Computed values

Within DFT (PBE), η-Ta2N3 (Pnma) is found to have a volume per atom of 10.1 A^3/atom.
CaFe2Cl6 (P-31m) was studied in PBEsol+U+V (U and V by linear response), where its energy gap at the PBEsol+U+V level equals 4.33 eV.
Within r2SCAN meta-GGA, TlCr3V2Se8 (C2/m) is found to have a formation energy per atom of -0.86 eV per atom.
Within r2SCAN meta-GGA, Na2FeP (P4/nmm) is found to have a shear modulus G of 18 GPa and a Young's modulus (Y) of 43 GPa.
Within r2SCAN meta-GGA, CsSi2BO6 (P1) is found to have a net magnetization of 0.00 Bohr magnetons per atom.
ThRh (Cmcm) was studied in r2SCAN meta-GGA, where its formation energy per atom equals -1.00 eV per atom. As measured, it has a formation enthalpy of -232.6 kJ/mol, or -1.205 eV/atom (orthorhombic, 298 K).
Within r2SCAN meta-GGA, TlPO4 (I-4) is found to have a density ρ of 5.07 g/cc and an E_coh of 4.48 eV per atom.
Within DFT (PBE), PrLu3O6 (P21/m) is found to have a volume per atom of 13.8 A^3/atom.
GdRu3B2 (P6/mmm) was studied in DFT (PBE), where its density ρ equals 10.02 g/cc, its energy above the convex hull of competing phases equals -4 meV atom⁻¹, its E_coh equals 6.52 eV per atom and its DOS at the Fermi level equals 0.62 per eV per atom.
LiS·H2O (C2/m) was studied in r2SCAN meta-GGA, where its formation energy per atom equals -1.03 eV per atom.
Within r2SCAN meta-GGA, BaRu2O5F2 (C2) is found to have a formation energy per atom of -1.81 eV per atom.
Within r2SCAN meta-GGA, PbGeO4 (Cmmm) is found to have a formation energy per atom of -1.29 eV per atom.
Within DFT (PBE), ZrTi2 (P63/mmc) is found to have a volume per atom of 19.5 A^3/atom.
Within HSE06 hybrid DFT, LaBO3 (R3m) is found to have a calculated E_gap of 5.72 eV.
Within DFT (PBE), Mn9Co8B2 (Cmmm) is found to have a formation energy per atom of -0.09 eV per atom.
Within r2SCAN meta-GGA, CaFe2O4 (Cmcm) is found to have a volume per atom of 10.6 A^3/atom.
Within r²SCAN+U, MgCo3O6 (C2/m) is found to have a max. atomic moment of 1.04 Bohr magnetons, a J_s of 0.00 T and an energy gain of the FM state over the most stable alternative spin configuration of -6 meV per magnetic atom.
Within DFT (PBE), niter (KNO3) is found to have a density ρ of 1.98 g/cc, an energy above the convex hull of competing phases of 5 meV atom⁻¹ and an E_coh of 4.11 eV per atom. Measurements on it find a density of 2.11 g/cm³ (saltpeter, 283.8 K) and a cohesive energy of 1804.1 kJ/mol (298 K).
Within DD-r²SCANH with spin-orbit coupling, LiLuGe2O6 (P-31c) is found to have an E_g^dir − E_g (DD-r2SCANH) of 0.03 eV.
Within r2SCAN meta-GGA, KAlO2 (I-42d) is found to have a volume per atom of 14.4 A^3/atom. Experiment gives KAlO2 (Pbca) a volume of 14.35 Å³/atom (diffraction).
Within r²SCAN+U+rVV10, NaFeCl4 (P21/c) is found to have a max. atomic moment of 4.01 Bohr magnetons, a J_s of 0.00 T and an energy gain of the FM state over the most stable alternative spin configuration of -75 meV per magnetic atom.
NaPaF6 (P42/m) was studied in r2SCAN meta-GGA, where its density ρ equals 3.85 g/cc, its energy above the convex hull of competing phases equals 26 meV atom⁻¹ and its E_coh equals 5.37 eV per atom.
rhombohedral Bi2Te3 (R-3m) was studied in HSE06 hybrid DFT, where its calculated E_gap equals 0.96 eV. In experiments on it, the band gap is 0.15 eV (300 K).
Within r2SCAN meta-GGA, Gd4O2N3H (R3m) is found to have a density ρ of 8.40 g/cc, an energy above the convex hull of competing phases of 87 meV atom⁻¹ and an E_coh of 5.99 eV per atom.